Simulation summary

Crystal & Symmetry & System & measured & Method & Average volume per atom [Å^3/atom] \\
\hline
tetragonal Pb$_2$HfTiO$_6$ & P4/mmm & at 4.5 GPa & - & SevenNet-0 (machine-learned potential) & 13 \\
rhombohedral FeAg & R$\bar{3}$m & - & - & PBE & 15 \\
Sn3PtS8 & R-3m & +0.8% biaxial strain in the (0001) plane & - & vdW-DF & 25 \\
hexagonal InGaSSe & P$\bar{6}$m2 & (0001) plane strained biaxially by +2% & - & PET-MAD-S 1.6+D3(BJ) (machine-learned potential) & 26 \\
orthorhombic TiSiO$_4$ & Cmmm & (010) plane strained biaxially by +1.5% & - & PET-MAD-S 1.6 (machine-learned potential) & 9 \\
Li2NbBiO6 & R3 & -0.8% uniaxial strain along [1-100] & - & SevenNet-0 (machine-learned potential) & 12 \\
tetragonal GeSb$_2$Te$_4$ & I$\bar{4}$m2 & at 1 GPa & - & RPBE & 33 \\
rhombohedral KLiO$_8$I$_2$ & R$\bar{3}$m & at 5 GPa & - & PBE+D3(BJ) & 14 \\
tetragonal Zn$_2$SiO$_4$ & I$\bar{4}$2m & - & Zn2SiO4 (R-3): volume = 12.52 Å³/atom (diffraction) & PET-OMat-S (machine-learned potential) & 13 \\
rhombohedral MoS$_2$ & - & (0001) plane strained biaxially by -0.5% & unstrained MoS2 (R3m): volume = 17.73 Å³/atom (diffraction) & PET-MAD-S 1.6+D3(BJ) (machine-learned potential) & 18 \\
orthorhombic NbTiSi$_4$ & F222 & at 2.5 GPa & - & vdW-DF2 & 15 \\
tetragonal In$_4$GaSb$_5$ & I$\bar{4}$m2 & - & - & PBE & 35 \\
cubic SnTe & Pm$\bar{3}$m & - & SnTe (Fm-3m): volume = 31.11 Å³/atom (diffraction) & LDA & 27 \\
tetragonal Cd$_4$ZnO$_5$ & I4/mmm & - & - & MACE-MPA-0 (machine-learned potential) & 13 \\
cubic PdSe & F$\bar{4}$3m & - & PdSe (P42/mbc): volume = 19.50 Å³/atom (153 K, diffraction) & PBEsol & 22 \\
trigonal InScN$_2$ & P3m1 & - & - & MACE-MPA-0 (machine-learned potential) & 15 \\
cubic Sr$_3$AsSb & Pm$\bar{3}$m & - & - & BLYP & 41 \\
tetragonal ZnAl$_2$GeO$_6$ & I4/m & - & - & PBEsol & 11 \\
tetragonal Zr$_2$CB & P4/mmm & - & - & r2SCAN & 14 \\
orthorhombic BN & Fmm2 & (010) plane strained biaxially by +1.5% & unstrained BN (F-43m): volume = 5.91 Å³/atom (diffraction) & GFN1-xTB (tight binding) & 10 \\
orthorhombic Sn$_2$CSi$_5$ & Cmm2 & at 1 GPa & - & r2SCAN & 20 \\
orthorhombic MnNiPt$_2$O$_6$ & Pbam & - & - & PBE+U & 11 \\
rhombohedral Hf$_5$CN$_4$ & R$\bar{3}$m & (0001) plane strained biaxially by -2.4% & - & PET-MAD-S 1.6 (machine-learned potential) & 11 \\
GeBiSbTe4 & R3m & -2% equibiaxial strain in (0001) & - & rev-vdW-DF2 & 31 \\